- LuSnSbO<sub>6</sub> (No. 14): Boltzmann equation in r2SCAN proportion of κ<sub>L</sub> due to wave-like phonon tunnelling at 300 K (Boltzmann equation, r2SCAN) 5.61 %, ratio of the largest to the smallest principal lattice thermal conductivity at 300 K calculated with r2SCAN 1.26, smallest principal value of the lattice thermal conductivity tensor at 300 K calculated with the r²SCAN functional 6.23 W/m-K, mode-averaged phonon linewidth normalized by frequency at 300 K with the r2SCAN meta-GGA 1.1 %, average lattice thermal conductivity at 300 K from the Boltzmann transport equation with r2SCAN 6.85 W/m-K
- K<sub>3</sub>SbSe<sub>4</sub> (No. 161): Boltzmann equation in r2SCAN+rVV10 proportion of κ<sub>L</sub> due to wave-like phonon tunnelling at 300 K (Boltzmann equation, r2SCAN) 47.98 %, highest-to-lowest directional ratio of lattice thermal conductivity κ<sub>l</sub> at 300 K obtained by solving the BTE with r2SCAN force constants 1.10, lowest directional κ<sub>L</sub> at 300 K (r2SCAN+vdW) 0.317 W/m-K, r2SCAN BTE mode-averaged phonon linewidth normalized by frequency at 300 K 6.55 %, average lattice thermal conductivity at 300 K from the Boltzmann transport equation with r2SCAN 0.34 W/m-K
- beta-GaS (No. 194): Boltzmann equation in r2SCAN+rVV10 proportion of κ<sub>L</sub> due to wave-like phonon tunnelling at 300 K (Boltzmann equation, r2SCAN) 0.14 %, lattice thermal conductivity anisotropy κ<sub>max</sub>/κ<sub>min</sub> at 300 K (dispersion-corrected r2SCAN) 17.8, lattice thermal conductivity along the least conductive direction at 300 K (BTE, r2SCAN) 2.22 W/m-K, average frequency-normalised phonon broadening at 300 K from r2SCAN including dispersion interactions 0.5 %, average lattice thermal conductivity at 300 K from the Boltzmann transport equation with r2SCAN 27.10 W/m-K [expt.: thermal conductivity = 10 W/(m K) (single crystal, in the basal plane, 295 K, steady-state heat flow)]
- coesite (SiO2) (C2/c): Boltzmann equation in r2SCAN proportion of κ<sub>L</sub> due to wave-like phonon tunnelling at 300 K (Boltzmann equation, r2SCAN) 7.00 %, highest-to-lowest directional ratio of lattice thermal conductivity κ<sub>l</sub> at 300 K obtained by solving the BTE with r2SCAN force constants 1.67, lattice thermal conductivity along the least conductive direction at 300 K (BTE, r2SCAN) 6.96 W/m-K, mode-averaged phonon linewidth normalized by frequency at 300 K with the r2SCAN meta-GGA 1.2 %, directionally averaged lattice contribution to the thermal conductivity at 300 K (DFT, r2SCAN) 9.04 W/m-K [expt.: SiO2 (amorphous, fused quartz glass): thermal conductivity = 1.4 W/(m K)]
- 3R-CuInO<sub>2</sub>: Boltzmann equation in r2SCAN proportion of κ<sub>L</sub> due to wave-like phonon tunnelling at 300 K (Boltzmann equation, r2SCAN) 0.37 %, ratio of the largest to the smallest principal lattice thermal conductivity at 300 K calculated with r2SCAN 1.41, smallest principal value of the lattice thermal conductivity tensor at 300 K calculated with the r²SCAN functional 26.49 W/m-K, mode-averaged phonon linewidth normalized by frequency at 300 K with the r2SCAN meta-GGA 1.1 %, average lattice thermal conductivity at 300 K from the Boltzmann transport equation with r2SCAN 30.10 W/m-K
- Mn<sub>2</sub>In<sub>2</sub>O<sub>7</sub> (No. 227): Boltzmann equation in r2SCAN proportion of κ<sub>L</sub> due to wave-like phonon tunnelling at 300 K (Boltzmann equation, r2SCAN) 27.26 %, r2SCAN BTE mode-averaged phonon linewidth normalized by frequency at 300 K 4.79 %
- Sc<sub>2</sub>TiO<sub>5</sub> (No. 36): Boltzmann equation in r2SCAN proportion of κ<sub>L</sub> due to wave-like phonon tunnelling at 300 K (Boltzmann equation, r2SCAN) 7.08 %, highest-to-lowest directional ratio of lattice thermal conductivity κ<sub>l</sub> at 300 K obtained by solving the BTE with r2SCAN force constants 1.24, lattice thermal conductivity along the least conductive direction at 300 K (BTE, r2SCAN) 7.75 W/m-K, mode-averaged phonon linewidth normalized by frequency at 300 K with the r2SCAN meta-GGA 2.3 %, average lattice thermal conductivity at 300 K from the Boltzmann transport equation with r2SCAN 8.94 W/m-K
- Cu2CdSiSe4 (Pmn21): Boltzmann equation in r2SCAN+rVV10 proportion of κ<sub>L</sub> due to wave-like phonon tunnelling at 300 K (Boltzmann equation, r2SCAN) 4.30 %, highest-to-lowest directional ratio of lattice thermal conductivity κ<sub>l</sub> at 300 K obtained by solving the BTE with r2SCAN force constants 1.47, lattice thermal conductivity along the least conductive direction at 300 K (BTE, r2SCAN) 2.16 W/m-K, r2SCAN BTE mode-averaged phonon linewidth normalized by frequency at 300 K 3.16 %, average lattice thermal conductivity at 300 K from the Boltzmann transport equation with r2SCAN 2.78 W/m-K
- KDyTe2 (R-3m): Boltzmann equation in r2SCAN proportion of κ<sub>L</sub> due to wave-like phonon tunnelling at 300 K (Boltzmann equation, r2SCAN) 3.16 %, highest-to-lowest directional ratio of lattice thermal conductivity κ<sub>l</sub> at 300 K obtained by solving the BTE with r2SCAN force constants 2.07, lattice thermal conductivity along the least conductive direction at 300 K (BTE, r2SCAN) 1.57 W/m-K, r2SCAN BTE mode-averaged phonon linewidth normalized by frequency at 300 K 1.50 %, average lattice thermal conductivity at 300 K from the Boltzmann transport equation with r2SCAN 2.69 W/m-K, r2SCAN orientationally averaged lattice thermal conductivity κ<sub>lat</sub> for 20 nm grains at 300 K 1.51 W/m-K
- Mg<sub>2</sub>VN<sub>3</sub> (No. 36): Boltzmann equation in r2SCAN proportion of κ<sub>L</sub> due to wave-like phonon tunnelling at 300 K (Boltzmann equation, r2SCAN) 0.99 %, highest-to-lowest directional ratio of lattice thermal conductivity κ<sub>l</sub> at 300 K obtained by solving the BTE with r2SCAN force constants 1.24, lattice thermal conductivity along the least conductive direction at 300 K (BTE, r2SCAN) 30.34 W/m-K, r2SCAN BTE mode-averaged phonon linewidth normalized by frequency at 300 K 0.78 %, directionally averaged lattice contribution to the thermal conductivity at 300 K (DFT, r2SCAN) 34.82 W/m-K
- AgMg2GaSe4 (I-42m): Boltzmann equation in r2SCAN proportion of κ<sub>L</sub> due to wave-like phonon tunnelling at 300 K (Boltzmann equation, r2SCAN) 3.72 %, highest-to-lowest directional ratio of lattice thermal conductivity κ<sub>l</sub> at 300 K obtained by solving the BTE with r2SCAN force constants 1.05, lattice thermal conductivity along the least conductive direction at 300 K (BTE, r2SCAN) 2.44 W/m-K, mode-averaged phonon linewidth normalized by frequency at 300 K with the r2SCAN meta-GGA 1.9 %, average lattice thermal conductivity at 300 K from the Boltzmann transport equation with r2SCAN 2.52 W/m-K
- LiNbO3-type ZnSnO<sub>3</sub>: Boltzmann equation in r2SCAN proportion of κ<sub>L</sub> due to wave-like phonon tunnelling at 300 K (Boltzmann equation, r2SCAN) 5.13 %, highest-to-lowest directional ratio of lattice thermal conductivity κ<sub>l</sub> at 300 K obtained by solving the BTE with r2SCAN force constants 1.15, lattice thermal conductivity along the least conductive direction at 300 K (BTE, r2SCAN) 7.63 W/m-K, r2SCAN BTE mode-averaged phonon linewidth normalized by frequency at 300 K 2.31 %, average lattice thermal conductivity at 300 K from the Boltzmann transport equation with r2SCAN 8.00 W/m-K, r2SCAN orientationally averaged lattice thermal conductivity κ<sub>lat</sub> for 20 nm grains at 300 K 3.18 W/m-K
- Sb<sub>2</sub>SeBr (No. 166): Boltzmann equation in r2SCAN+rVV10 proportion of κ<sub>L</sub> due to wave-like phonon tunnelling at 300 K (Boltzmann equation, r2SCAN) 10.17 %, highest-to-lowest directional ratio of lattice thermal conductivity κ<sub>l</sub> at 300 K obtained by solving the BTE with r2SCAN force constants 5.36, lattice thermal conductivity along the least conductive direction at 300 K (BTE, r2SCAN) 0.38 W/m-K, r2SCAN BTE mode-averaged phonon linewidth normalized by frequency at 300 K 6.26 %, average lattice thermal conductivity at 300 K (r2SCAN+rVV10) 1.5 W/m-K
- CuMg<sub>2</sub>InSe<sub>4</sub> (No. 8): Boltzmann equation in r2SCAN+rVV10 proportion of κ<sub>L</sub> due to wave-like phonon tunnelling at 300 K (Boltzmann equation, r2SCAN) 2.42 %, highest-to-lowest directional ratio of lattice thermal conductivity κ<sub>l</sub> at 300 K obtained by solving the BTE with r2SCAN force constants 1.32, lattice thermal conductivity along the least conductive direction at 300 K (BTE, r2SCAN) 3.43 W/m-K, r2SCAN BTE mode-averaged phonon linewidth normalized by frequency at 300 K 2.35 %, average lattice thermal conductivity at 300 K from the Boltzmann transport equation with r2SCAN 3.98 W/m-K
- Sc<sub>3</sub>AsTe<sub>3</sub> (No. 11): Boltzmann equation in r2SCAN proportion of κ<sub>L</sub> due to wave-like phonon tunnelling at 300 K (Boltzmann equation, r2SCAN) 3.08 %, mode-averaged phonon linewidth normalized by frequency at 300 K with the r2SCAN meta-GGA 1.2 %
- Mg3SbN (Pm-3m): Boltzmann equation in r2SCAN+rVV10 proportion of κ<sub>L</sub> due to wave-like phonon tunnelling at 300 K (Boltzmann equation, r2SCAN) 3.26 %, highest-to-lowest directional ratio of lattice thermal conductivity κ<sub>l</sub> at 300 K obtained by solving the BTE with r2SCAN force constants 1.00, lattice thermal conductivity along the least conductive direction at 300 K (BTE, r2SCAN) 9.13 W/m-K, r2SCAN BTE mode-averaged phonon linewidth normalized by frequency at 300 K 1.36 %, average lattice thermal conductivity at 300 K from the Boltzmann transport equation with r2SCAN 9.13 W/m-K